crystal	symmetry	case	theory	remark	result	observed
rhombohedral ordered PbSe<sub>0.5</sub>Te<sub>0.5</sub>	R-3m, no. 166	-	PBEsol0	-	theoretical band gap 1.53 eV	PbSe0.5Te0.5 (alloy, Fm-3m): band gap = 0.3 eV (300 K, optical gap)
cubic La<sub>2</sub>FeAlO<sub>6</sub>	Fm-3m, no. 225	-	LDA	-	formation energy -3.22 eV/atom	-
CsCl-type NiMn	-	-	PBE	-	volume 12.4 Å³/atom	volume = 13.23 Å³/atom (diffraction)
trigonal TaReS<sub>2</sub>Te<sub>2</sub>	P3m1, no. 156	(0001) plane strained biaxially by -0.75%	LDA	-	density of states within about 0.2 eV of the Fermi level 0.881 states/eV per atom	-
tetragonal ordered Sc<sub>0.75</sub>Al<sub>0.25</sub>N	P4/mmm, no. 123	-	HSEsol	-	theoretical smallest direct gap 1.021 eV	-
MgCNi3	Pm-3m	-	SCAN	-	density of states within about 0.2 eV of the Fermi level 0.844 states/eV per atom	-
orthorhombic WRe	Cmmm, no. 65	(100) plane strained biaxially by -2%	PBE	-	volume 15.3 Å³/atom	-
tetragonal ordered In<sub>0.5</sub>Al<sub>0.5</sub>P	P-4m2, no. 115	(001) plane strained biaxially by +1%	GFN1-xTB (tight binding)	-	energy relative to the unstrained cell 1.237 meV/atom; mean in-plane stress, positive in tension 0.824 GPa	-
orthorhombic Cu<sub>3</sub>NbSe<sub>2</sub>S<sub>2</sub>	Cmm2, no. 35	(001) plane strained biaxially by -1%	PBE	doubtful	mean electron effective mass 1.17 m_e	-
AuSbBiCl	P3m1	-	LDA	doubtful	density of states within about 0.2 eV of the Fermi level 0.346 states/eV per atom	-
monoclinic BiSb<sub>3</sub>S<sub>6</sub>	Cm, no. 8	-	PBE+D3(BJ)	-	mean electron effective mass 0.21 m_e	-
TaSe<sub>2</sub>	-	nanosheet	LDA	-	lowest optical phonon at the zone centre (negative if imaginary) 136.2 cm⁻¹	-
rhombohedral InB<sub>3</sub>N<sub>2</sub>As<sub>2</sub>	R3m, no. 160	8 GPa	LDA	-	volume 11.4 Å³/atom	-
monoclinic PdFe	C2/m, no. 12	-	EAM (force field)	-	shear modulus (Hill average) 52.71 GPa; Young's modulus (Hill average) 143.8 GPa; Poisson's ratio (Hill average) 0.364; longitudinal speed of sound in a polycrystal 4.929 km/s; transverse speed of sound in a polycrystal 2.278 km/s; elastic Debye temperature 322.7 K	-
Na2Li4V2O7	C2	-	PBE+U	-	net magnetic moment 0.00 μB/atom	-
monoclinic SrC<sub>2</sub>	C2/c, no. 15	fixed CaC<sub>2</sub> cell	PET-OMAD-S+D3(BJ) (machine-learned potential)	-	lowest optical phonon at the zone centre (negative if imaginary) 100.1 cm⁻¹	-
orthorhombic MgFe<sub>2</sub>O<sub>4</sub>	Cmcm, no. 63	-	WC	-	largest spin moment on one atom 3.670 μB	MgFe2O4 (spinel, Fd-3m): ordered moment = 3.89 μB (for Fe, Fe3+ on tetrahedral A site, 14 mol% Mg on A sites, neutron diffraction)
CrVRbO6	Imma, #74	-	RPBE	-	mean electron effective mass 0.49 m_e	-
YSc4InN6	Cm	-4.5% uniaxial strain along [010]	LDA	-	hole mass (harmonic mean over directions) 0.461 m_e	-
hexagonal Hg<sub>3</sub>Ga	P6<sub>3</sub>/mmc, no. 194	-	PBE	-	volume 25.0 Å³/atom	-
Ba2MgCrO6	P4/mmm	-	LDA+U	-	density of states within about 0.2 eV of the Fermi level 0.382 states/eV per atom	-
YPaO4	I41/amd	+3% biaxial strain in the (001) plane	HSE06	-	theoretical band gap 4.23 eV	-
trigonal ordered In<sub>0.75</sub>Al<sub>0.25</sub>P	P3m1, no. 156	-	PBEsol	-	density 4.270 g/cm³; mean distance to the nearest neighbour 2.473 Å; lattice constant a 4.074 Å; lattice constant c 13.40 Å; mean distance from the P site to its first shell of neighbours 2.498 Å	-
orthorhombic YGa<sub>2</sub>N<sub>3</sub>	Immm, no. 71	-	PBE	-	volume 11.6 Å³/atom	-
SnGe3O4	Pm	-	PBE	doubtful: it includes the strain energy of another functional's geometry	formation energy -1.11 eV/atom	-
trigonal In<sub>2</sub>GaP<sub>2</sub>Sb	P3m1, no. 156	-	r2SCAN+rVV10	doubtful: it includes the strain energy of another functional's geometry	formation energy -0.22 eV/atom	-
dhcp Pd	P6<sub>3</sub>/mmc, no. 194	(0001) plane strained biaxially by +1%	revPBE+SOC	-	density of states within about 0.2 eV of the Fermi level 2.203 states/eV per atom; mean Fermi velocity 2.145 10⁵ m/s	-
alpha-MnSO<sub>4</sub>	-	↑↓↑↓ spin stacking of (001) planes	PBEsol	-	volume 12.0 Å³/atom	MnSO4 (Cmcm): volume = 12.09 Å³/atom (diffraction)
tetragonal Sb<sub>2</sub>S<sub>2</sub>Te	I4/mmm, no. 139	2 GPa	SevenNet-0 (machine-learned potential)	-	volume 24.5 Å³/atom	-
monoclinic Zr<sub>2</sub>TiPdSi<sub>4</sub>	Pm, no. 6	-	AM05	-	density of states within about 0.2 eV of the Fermi level 0.407 states/eV per atom	-
Co2MnO5	C2/c	-	PBE+U	-	lattice constant a 9.996 Å; lattice constant b 5.008 Å; lattice constant c 6.972 Å; β of the conventional cell 112.6 °	-
TaVSi4	P2	+3% biaxial strain in the (001) plane, other dimensions held	LDA	doubtful	energy relative to the unstrained cell 35.68 meV/atom	-